DFT (LDA) run on Ge₂STe (Cm, No. 8), (010)-oriented surface, 4.0 Å film finished: EA = 4.24 eV
DFT (LDA) run on Al₂TeSe, nanosheet (remark: doubtful) finished: EA = 3.95 eV
PBE+D3(BJ) run on Sn (P6₃/mmc, No. 194), (0001)-oriented surface, 7.7 Å film, hydrogen-capped finished: EA = 4.41 eV
HSE06@PBE run on wurtzite ZnSe (P6₃mc, No. 186), (101̄0)-oriented surface, 10.4 Å film finished: EA = 3.62 eV; vs experiment: ZnSe (F-43m): electron affinity 3.9 eV
DFT (LDA) run on GaSb-I, (110)-oriented surface, 4.3 Å film finished: EA = 4.11 eV; vs experiment: electron affinity 4.06 eV (single crystal, (110) face, photoelectric threshold minus gap)
PBE0@PBE run on GaAlN₂ (Cm, No. 8), (010)-oriented surface, 7.9 Å film finished: EA = 2.91 eV
MS2 run on r-BN (R3m), sheet, 2 layers (remark: doubtful) finished: EA = 0.93 eV; vs experiment: BN (cubic, F-43m): electron affinity -0.3 eV
hybrid DFT (HSE06) run on HfTiO₄ (P2/c, No. 13), (001)-oriented surface, 5.0 Å film finished: EA = 2.60 eV
DFT (LDA) run on GaAl3As3Sb (Cm), (010) surface, 4.1 Å film finished: EA = 3.98 eV
r²SCAN+D3(BJ) run on 1T-SnS₂, nanosheet, 4 layers finished: EA = 5.21 eV; vs experiment: SnS2 (P-3m1): electron affinity 4.16 eV (single crystal, 300 K, slight surface contamination, possible band bending, XPS and IPES)
DFT-PBE run on TaSiC₂ (R3m, No. 160), (112̄0)-oriented surface, 6.4 Å film finished: EA = 4.06 eV
DFT (LDA) run on GeSiO₄ (Cmmm, No. 65), (100)-oriented surface, 9.2 Å film finished: EA = 5.84 eV
DFT-PBEsol run on LiBC (P6₃/mmc, No. 194), (112̄0)-oriented surface, 6.9 Å film finished: EA = 3.40 eV
DFT (r2SCAN) run on B1 LiCl, (110)-oriented surface, 5.4 Å film finished: EA = 1.34 eV
r²SCAN+rVV10 run on TlSe-type TlInS2 (I4/mcm), (100) surface, 15.5 Å film finished: EA = 4.70 eV
PBE0@PBE run on 3R-MoTe2 (R3m), sheet, 4 layers (remark: doubtful) finished: EA = 3.41 eV; vs experiment: MoTe2 (P63/mmc): electron affinity 4.14 eV (film, 5.6 nm, UPS valence edge combined with the Tauc gap)
DFT (r2SCAN) run on half-Heusler LiMgAs, (110)-oriented surface, 4.4 Å film finished: EA = 2.63 eV
DFT (r2SCAN) run on rock-salt AgCl, (001)-oriented surface, 10.9 Å film finished: EA = 4.01 eV; vs experiment: AgCl (Fm-3m): electron affinity 3 eV
PBE+D3(BJ) run on SnPtS₂Se₂ (Pm, No. 6), nanosheet, 3 layers (remark: doubtful) finished: EA = 5.37 eV
DFT (LDA) run on Sb4S3Se3 (Pm), sheet, 2 layers finished: EA = 4.35 eV
DFT-PBEsol run on c-Si, (001)-oriented surface, 16.3 Å film, hydrogen-capped finished: EA = 4.03 eV
SCAN run on wurtzite AlN (P6₃mc, No. 186), (101̄0)-oriented surface, 13.5 Å film finished: EA = 2.74 eV; vs experiment: AlN (P63mc): electron affinity 1.9 eV
B3LYP run on monoclinic Cu2GeS3 (Cc), (010) surface, 5.7 Å film finished: EA = 4.78 eV
hybrid DFT (HSE06) run on KO₃Br (R3m, No. 160), (112̄0)-oriented surface, 8.9 Å film finished: EA = 1.78 eV
HSE06@PBE run on Ge₂SSe (P2₁/m, No. 11), nanosheet, 3 layers finished: EA = 3.36 eV
r²SCAN+D3(BJ) run on chalcopyrite CuAlS2 (I-42d), (110) surface, 9.4 Å film finished: EA = 3.97 eV
DFT (LDA) run on CsCl-type CsI, (110)-oriented surface, 12.7 Å film finished: EA = 1.79 eV; vs experiment: CsI (Pm-3m): electron affinity 0.1 eV
DFT-PBE run on Pb₅S₄Te (C2/m, No. 12), (010)-oriented surface, 8.6 Å film finished: EA = 3.43 eV
HSEsol run on Al2PBr, sheet finished: EA = 4.23 eV
DFT-PBEsol run on Ga₃AlAs₄ (P3m1, No. 156), (112̄0)-oriented surface, 8.0 Å film finished: EA = 3.92 eV
PBE+D3(BJ) run on HfSSe (P3m1), sheet, 2 layers finished: EA = 5.06 eV
PBE+D3(BJ) run on LiF (Fm3̄m, No. 225), (001)-oriented surface, 5.9 Å film finished: EA = 0.65 eV; vs experiment: LiF (Fm-3m): electron affinity 1 eV (nanostructure, 15 nm nanocrystalline film on Si(001), not epitaxial, (e)